First-principles data

Sc2SeP (No. 194) by r2SCAN-L → mean density of states in a window of roughly ±0.2 eV centred on E_F 0.485 states/eV per atom
Au3Al (No. 194) by HSE → atomic volume 16.8 Å3/atom
Y2ZrN3 (No. 139) by HISS → frequency of the lowest Γ-point optical mode (negative values denote imaginary frequencies) 173.7 cm⁻¹
A15 Zr3Au by LDA (remark: doubtful: it includes the strain energy of another functional's geometry) → E_f -0.39 eV/atom
PbGeTe4 (No. 97), (001)-plane biaxial strain: +0.5% by LDA → mean density of states in a window of roughly ±0.2 eV centred on E_F 0.231 states/eV per atom, strain energy 0.351 meV/atom, average in-plane stress (tensile positive) 0.445 GPa
SiW (No. 129) by HSE → mean density of states in a window of roughly ±0.2 eV centred on E_F 0.189 states/eV per atom, mean magnitude of the group velocity on the Fermi surface 5.884 10⁵ m/s
Mg2Si2PAs3 (C2) by OFR2 → atomic volume 22.5 Å3/atom
MgB2GeO6 (No. 148), (11-20)-plane biaxial strain: +3% by GGA-PBEsol → frequency of the lowest Γ-point optical mode (negative values denote imaginary frequencies) 225.6 cm⁻¹, relative permittivity ε_r (electronic contribution, averaged over directions) 3.411, long-wavelength index of refraction (isotropic average) 1.847
ordered Sn0.25Si0.75O2 (No. 143) by LDA (remark: doubtful: it includes the strain energy of another functional's geometry) → E_mix (ref. SiO2 and SnO2, both P6322) 4.955 meV/atom
Cs2PbZn2Se4 (No. 12) by MACE-MPA-0+D3(BJ) (machine-learned potential) → frequency of the lowest Γ-point optical mode (negative values denote imaginary frequencies) 40.66 cm⁻¹
TiMo2Sb (No. 131) by HSE (remark: without LO-TO splitting) → top zone-centre optical mode 354 cm⁻¹
CaTi2O4 (No. 63) by MACE-MPA-0 (machine-learned potential) → atomic volume 11.0 Å3/atom; vs measured: volume 10.87 Å³/atom (diffraction)